Computed values

We ran GW (G₀W₀@PBE) on cubic potassium niobate (strained +1.5% in shear between [001] and [110]) and found that its calculated smallest direct gap is 3.145 eV.
We ran LDA on Mn2PBr in P3m1 (remark: doubtful: the cell isn't fully relaxed) and found that its volume is 16.9 Å³ per atom.
When ordered In0.75Ga0.25Se0.5S0.5 in R3m is calculated with rev-vdW-DF2, the electron effective mass is 0.10 electron masses.
When ordered MoSe1.5Te0.5 in P3m1 (under uniaxial strain of -1% in the [11-20] direction) is calculated with PBE+D3(BJ) (remark: doubtful), the electron effective mass is 0.53 electron masses.
When Al3P2As in P3m1 is calculated with revTPSS, the formation energy is -0.54 eV per atom.
When beta-tin in I4_1/amd is calculated with PBEsol, the density of states within about 0.2 eV of the Fermi level is 0.466 states/eV per atom and the mean Fermi velocity is 12.97 10⁵ m/s.
We ran PBEsol on Al2RuWTi in I4mm (remark: without LO-TO splitting) and found that its highest zone-center phonon is 379 cm⁻¹.
When MoCoBa2O6 (Fm-3m) at ambient pressure is measured, the ordered moment is 2 μB (for Co, 4 K, neutron diffraction). When double perovskite MoCoBa2O6 (at p = 4.5 GPa) is calculated with PBE, the density of states within about 0.2 eV of the Fermi level is 0.450 states/eV per atom, the spin polarisation near the Fermi level is -99.42 % and the largest spin moment on one atom is 2.603 μB.
When ordered Si0.25Ge0.75 in P-4m2 is calculated with LDA, the volume is 21.9 Å³ per atom.
When In3AgNi in P3m1 ((10-10) biaxial strain, ε = -0.5%) is calculated with PBE, the volume is 20.6 Å³ per atom.
When ScVSi2 in Pmma is calculated with MACE-MPA-0 (machine-learned potential), the volume is 14.9 Å³ per atom.
Experimentally, Ge0.25Si0.75 (diamond-type random alloy, Fd-3m) has a highest zone-centre phonon of 502 cm⁻¹ (film, 300 K, Raman scattering). When ordered Ge0.25Si0.75 in R3m ((0001) in-plane biaxial strain of +3%, no out-of-plane cell relaxation) is calculated with PET-OMat-S (machine-learned potential) (remark: without LO-TO splitting), the highest zone-center phonon is 461 cm⁻¹.